DFT results

Pb15MgTe16 (Im-3m, #229) was studied in HSEsol, where its calculated band gap equals 1.0 eV.
Within DFT-r2SCAN, a (2 1 0) slab of ScNb2Si2 (P4/mbm, #127) is found to have a surface energy of 2.4 J/m2.
Within DFT-HSE06, CuNbO3F (P-1, #2) is found to have a calculated least direct gap of 4.20 eV.
Mg2HgCdTe4 (I-42m, #121) was studied in r2SCAN+rVV10, where its net magnetic moment equals 0.0 μB/atom.
Within DFT-r2SCAN, Hg3(AsO4)(BO3) (Pna21) is found to have a density of 7.84 g/cm³, an energy above competing phases of 40 meV/atom and a cohesive energy of 3.65 eV/atom.
Within DFT-r2SCAN, Ti3GeO8 (C222) is found to have a bulk modulus of 200 GPa.
Within DFT-r2SCAN, the B interstitial (B_i) in Zr7N8 (P-1, #2) is found to have a binding energy of one added B atom of -1.91 eV, a volume that one added B atom takes up of 0.5 Å³ and a change of the cell's net moment with one B atom added of 0.00 μB.
Within r2SCAN+rVV10, GdSiI (P-3m1, #164) is found to have a volume of 28 Å³/atom.
PbCd2Cl6 (P-31m, #162) was studied in r2SCAN+U, scaled to measurement, where its energy of Mn²⁺'s emission from r2SCAN+U equals 1.98 eV.
A (1 0 -1) slab of ThRh3As2 (C2/m, #12) was studied in DFT-r2SCAN, where its work function equals 4.4 eV.
Within DFT-r2SCAN, Os2Si (Pnma, #62) is found to have a shear modulus of 146 GPa and a Young's modulus of 381 GPa.
Measurements on Ga2AlN3 (alloy, P63mc) find a band gap of 4.09 eV (film, photoluminescence peak). Within DFT-HSE06, Ga2AlN3 (Cmc21, #36) is found to have a calculated band gap of 4.0 eV.